Simulation summary

LuMgAu2Sn2(112) surface (space group P-4m2)
functional: DFT-r2SCAN
electron work function: 4.17 eV

Be3SiAs2Te2 (space group P-4m2)
functional: an optimally tuned hybrid (PBE-based, with a spin-orbit correction)
calculated energy difference ΔEg between the smallest direct and fundamental band gaps using the optimally tuned (OT) hybrid: 0.03 eV

LaMgAsO (space group P4/nmm)
functional: DFT-r2SCAN
E_form: -2.26 eV atom⁻¹

Mg4SbBr5 (space group I4_1/amd)
functional: r2SCAN+rVV10
atomic volume: 26.4 Å3/atom

Re7Os2Pt (space group Amm2)
functional: DFT-r2SCAN
atomic volume: 14.5 Å3/atom

Nb2PdTe6 (space group C2/m)
functional: DFT-r2SCAN
bulk elastic modulus: 32 GPa

Co2CrRh3S8 (space group R-3m), double counting: following, bands: r2scan, kelvin: 600, wavelength: 633
functional: r2SCAN+DMFT at 600 K with no U on the anions, paramagnetic, at long wavelengths
long-wavelength refractive index from DMFT: 4.13

CaScTaNbO3N3(01-12) surface (space group R3)
functional: DFT-r2SCAN
surface energy per unit area: 1.44 J m⁻²

KNiF5(100) surface (space group P2_12_12_1), without spin polarization
functional: DFT-r2SCAN
E_vac − E_VBM: 8.22 eV

Hg2BeTe3 (space group Cc)
functional: Meep, on r2SCAN with the gap of HSE06
wire grid polarizer contrast ratio at 248 nm: 36.3 dB
transmission of the wire grid at 248 nm: 44 %

InMoO3 (space group R3c)
functional: r2SCAN+U
mass density: 6.89 g cm⁻³

ZrNb7 (space group P4/mmm), (201) surface
functional: DFT-r2SCAN
electron work function: 4.47 eV

Sb2Se3 (antimony(III) selenide) (space group P-3m1)
functional: r2SCAN+rVV10
net spin moment: 0.00 μB/atom

ordered La2Gd2Cu2Zr0.5Ti0.5O10 (space group P-1)
functional: HSE06, on the structure from r2SCAN+U, of the electrons alone, at long wavelengths
refractive index: 2.178
birefringence δ: 0.152

LuCu6Ta7O22 (space group R-3)
functional: r2SCAN+U
atomic volume: 11.9 Å3/atom

LiThAgAs2 (space group P3m1)
functional: DD-r2SCANH with spin-orbit coupling
excess of the smallest direct bandgap over the fundamental bandgap at the DD-r2SCANH level: 0.47 eV

Na3Li2Cu3Ti4O12 (space group C2/m)
functional: r2SCAN+U
net spin moment: 0.00 μB/atom

Sr14Ge11N6(001) surface (space group Pmmn)
functional: r2SCAN+rVV10
electron work function: 2.04 eV

MgNiO2 (space group P4/mmm), temperature: 300, grain: 20, mass of: Mg, mass: 58.7
functional: Boltzmann equation in the hybrid HSE06, with Mg's mass set to 58.7
remark: without scattering by spins
lattice thermal conductivity along the b axis at 300 K from the Boltzmann transport equation in HSE06 with the atomic mass of one element changed: 37.60 W/(m·K)
c-axis lattice thermal conductivity κl at T = 300 K from Boltzmann transport with the HSE06 hybrid functional and a modified mass for one element: 33.45 W/(m·K)
mean LTC at 300 K and 20 nm grain size from BTE calculations with the HSE06 hybrid functional after changing one element's atomic mass: 8.50 W/(m·K)

wurtzite boron monoarsenide(10-10) surface
functional: DFT-r2SCAN
surface energy per unit area: 1.25 J m⁻²

Nb5N6 (space group P63/mcm)
functional: DFT-PBEsol
atomic volume: 10.9 Å3/atom
measured: volume 11.02 Å³/atom (diffraction)

Y4C3 (space group I-43d)
functional: TASK
excess of the minimum direct energy gap over Eg (DFT, TASK functional): 0.00 eV

TiPdSi (space group Pnma)
functional: DFT-r2SCAN
mass density: 6.87 g cm⁻³
E_compound − E_competing phases: -92 meV/atom
crystal binding energy relative to isolated atoms: 5.35 eV atom⁻¹
electronic density of states at the Fermi level N(EF): 0.13 per eV per atom

GeS (space group P63mc)
functional: HSEsol
atomic volume: 28.4 Å3/atom
measured: GeS (Pnma): volume 20.48 Å³/atom (diffraction)